First-principles data

crystal; space group; system; functional; remark; ω_max(Γ) [cm-1]; experimental value
C₂PTi₃; P6₃/mmc; -; PET-MAD-S 1.6 (machine-learned potential); without LO-TO splitting; 651; -
CsLiO₄Os; I4̄; -; r2SCAN+D3(BJ); without LO-TO splitting; 899; -
Sc2ZrIn; Pmm2; -; PET-OMat-S (machine-learned potential); without LO-TO splitting; 210; -
zinc-blende GaSb; F-43m; +2.4% shear strain between [001] and [110]; DFT (PBEsol); without LO-TO splitting; 222; unstrained GaSb (zinc blende, F-43m): highest zone-centre phonon 225.6 cm⁻¹ (Raman scattering)
InRu₃Y₄; P4/mmm; -; DFT (PBEsol); without LO-TO splitting; 206; -
BaCsRbS₄Th; P2/m; -; MACE-MPA-0 (machine-learned potential); without LO-TO splitting; 262; -
Cu₃Ta; Pm3̄m; -; rVV10; without LO-TO splitting; 172; -
Al₆GaSb₇; I4̄m2; -; r2SCAN meta-GGA; without LO-TO splitting; 342; -
GaOSc₃; P6₃/mmc; -; MACE-MPA-0 (machine-learned potential); without LO-TO splitting; 603; -
IrNb; Cmmm; -; DFT (PBEsol); without LO-TO splitting; 222; -
FeB-type HfSi; Pnma; -; r2SCAN meta-GGA; without LO-TO splitting; 409; -
ordered Zn₀.₅Hg₀.₅Te; P3m1; -; DFT (PBEsol); without LO-TO splitting; 183; -
Rb2Zn2OSe2; C2/m; -; DFT (PBEsol); without LO-TO splitting; 636; -
Al₄Ga₃InLa₂; Amm2; +0.8% uniaxial strain along [001]; DFT (PBEsol); without LO-TO splitting; 292; -
As₅BGa₄; I4̄m2; +2% uniaxial strain along [100]; r2SCAN meta-GGA; without LO-TO splitting; 570; -
La2PtPdP2; P-6m2; +1% biaxial strain in the (0001) plane; r2SCAN meta-GGA; without LO-TO splitting; 258; -
CuPbSc; F4̄3m; on the lattice of ScAuPb; DFT (PBEsol); without LO-TO splitting; 165; -
Cs₃H₄KO₄; P1; -; r2SCAN meta-GGA; without LO-TO splitting; 3652; -
GeIrTi; P6̄m2; -; DFT (PBEsol); without LO-TO splitting; 265; -
GeSi4; R-3m; -; r2SCAN meta-GGA; without LO-TO splitting; 507; -
LaTaO4; Cmc21; +3% biaxial strain in the (100) plane; PET-MAD-S 1.6 (machine-learned potential); without LO-TO splitting; 782; unstrained LaTaO4 (P21/c): highest zone-centre phonon 832 cm⁻¹ (polycrystal, 97.5% dense, infrared reflectivity fit)
Ag2In2SeS3; C2; -; DFT (PBEsol); without LO-TO splitting; 308; -
AlGaO₆W; P3̄1c; on the lattice of InAlWO6; DFT (PBEsol); without LO-TO splitting; 748; -
Cd2HgZn2S5; R3m; -; DFT (PBEsol); without LO-TO splitting; 330; -
Au₄Ba₂GaIn₂Zn; C222; +2% biaxial strain in the (001) plane; r2SCAN meta-GGA; without LO-TO splitting; 150; -
Au₂CaSrZn; Imm2; -; DFT (PBEsol); without LO-TO splitting; 163; -
Al₂InP₃; P6₃22; -2.4% biaxial strain in the (10-10) plane; HSE06 hybrid DFT; without LO-TO splitting; 393; -
AgBr₂Rb₃; I4/mmm; -; DFT (PBEsol); without LO-TO splitting; 82; -
Mo₂Si₄TaTi; Pmm2; +1.5% uniaxial strain along [010]; PET-OMAD-S (machine-learned potential); without LO-TO splitting; 419; -
Pt₅TeY; P4/mmm; -; DFT (PBEsol); without LO-TO splitting; 207; -
wurtzite InSb; P63mc; +1.5% shear strain between [0001] and [1-100]; DFT (PBEsol); without LO-TO splitting; 175; unstrained InSb (F-43m): highest zone-centre phonon 179.5 cm⁻¹ (300 K, THz-TDS and far-FTIR reflectivity)
LiNa₃O₄Sr₂; Cm; -1% biaxial strain in the (100) plane; DFT (PBEsol); without LO-TO splitting; 473; -